formula, space group, system, experiment, theory, remark, result
TiMg, No. 123, -, -, r²SCAN+rVV10, doubtful: it includes the strain energy of another functional's geometry, formation energy 0.17 eV/atom
BaCdF4, No. 166, -, -, DFT-PBEsol, -, formation energy -2.96 eV/atom
3R-WSe2, R3m, -, WSe2 (P63/mmc): volume = 20.15 Å³/atom (diffraction), GFN1-xTB (tight binding), -, volume 18.8 Å³/atom
V2AlO4, No. 141, ε_biax = -1% in the (001) plane, -, DFT-PBE, -, strain normal to the (001) plane 0.918 %
TiMoSi, No. 156, -, -, TPSS, -, density of states within about 0.2 eV of the Fermi level 0.637 states/eV per atom; mean Fermi velocity 2.894 10⁵ m/s
CaYPS, No. 123, -, -, TPSS, -, density of states within about 0.2 eV of the Fermi level 0.020 states/eV per atom
MoCrO6, No. 38, ε_biax = -1.5% in the (001) plane, -, DFT-r2SCAN, -, "hole mass (harmonic mean over directions) 1.538 m_e; energy relative to the unstrained cell 3.567 meV/atom; mean in-plane stress, positive in tension -2.534 GPa"
ordered Sb2Se2.5S0.5, -, "sheet, in-plane uniaxial ε = +1.6%, ⊥ shortest lattice translation, other dimensions kept constant", -, PBE0@PBE, -, ionization potential 6.33 eV
L12 MnPt3, Pm-3m, -, -, DFT-r2SCAN, without LO-TO splitting, highest zone-center phonon 206 cm-1
HfW2N3, No. 10, -, -, DFT-PBEsol, -, density of states within about 0.4 eV of the Fermi level 0.525 states/eV per atom
Bi2SeTe2, -, sheet, -, DFT-PBEsol, -, mean distance to the nearest neighbour 3.037 Å; height between the outermost atoms 7.205 Å; lattice constant a 4.264 Å; mean distance from the Bi site to its 6 nearest neighbours 3.050 Å
ZrPtS2Se2, -, "sheet, biaxial strain ε_∥ = +0.8%", -, HSE06@PBE, doubtful, ionization potential 6.33 eV
beta1-Ni3Si, -, -, -, DFT-PBE, without LO-TO splitting, highest zone-center phonon 321 cm-1
ordered Sc0.25Al0.75N, No. 8, ε_biax = +1% in the (100) plane, -, vdW-DF2, doubtful, electron effective mass 1.14 m_e
GdCuPb, P63/mmc, -, -, SevenNet-l3i5 (machine-learned potential), -, formation energy -0.37 eV/atom
RuNiCo, Imm2, -, -, PET-OMat-S (machine-learned potential), -, shear modulus (Hill average) 119.8 GPa; Young's modulus (Hill average) 300.4 GPa; Poisson's ratio (Hill average) 0.254; longitudinal speed of sound in a polycrystal 5.903 km/s; transverse speed of sound in a polycrystal 3.390 km/s; elastic Debye temperature 495.0 K